Computed values

Calculations on ordered Al$_{0.5}$In$_{0.25}$Ga$_{0.25}$As$_{0.25}$Sb$_{0.75}$ (space group Amm2) with PET-MAD-S 1.6 (machine-learned potential) (remark: without LO-TO splitting) yield a highest optical phonon frequency at Γ of 324 cm-1.
Calculations on MgPd$_2$Al (space group Fm$\bar{3}$m) with DFT-LDA (remark: doubtful) yield a mean carrier speed at the Fermi energy of 9.146 10⁵ m/s.
Calculations on Au$_2$AgSn (space group I$\bar{4}$m2) with HSE06 hybrid DFT yield a calculated electronic band gap of 0.00 eV.
Calculations on GeBiTe$_2$Se (space group C2) ((001) plane strained biaxially by +1%) with HSE06+D3(BJ) yield a calculated electronic band gap of 0.41 eV.
With MACE-MPA-0 (machine-learned potential), we obtain for blue gold (AuIn$_2$) a mean atomic volume of 25.0 Å³ per atom. Experimentally, it has a volume of 22.91 Å³/atom (diffraction).
With DFT (PBEsol), we obtain for MgBeSe$_2$ (space group Cm) a heat of formation of -0.96 eV per atom.
With MACE-MPA-0 (machine-learned potential), we obtain for Ti$_2$ZrMo$_2$ (space group R$\bar{3}$m) a mean atomic volume of 17.4 Å³ per atom.
With PET-OMat-S+D3(BJ) (machine-learned potential), we obtain for ZrPbO$_4$ (space group I$\bar{4}$m2) (remark: without LO-TO splitting) a highest optical phonon frequency at Γ of 643 cm-1.
Calculations on antifluorite Li2Te (space group Fm-3m) (-1% biaxial strain in the (001) plane) with DFT (PBEsol) yield a calculated lowest direct band-gap energy E$_{dir}$ of 3.171 eV.
With PET-OMat-S (machine-learned potential), we obtain for Ta3Nb2 (space group R-3m) a lowest zone-center optical phonon frequency (negative if imaginary) of 94.08 cm-1.
Calculations on calcite-type zinc(II) carbonate ((11$\bar{2}$0) plane strained biaxially by -2%) with DFT-LDA yield a calculated electronic band gap of 3.56 eV.
Calculations on AgInZrSe3 (space group P21/m) with HSE06 hybrid DFT yield a calculated electronic band gap of 0.99 eV.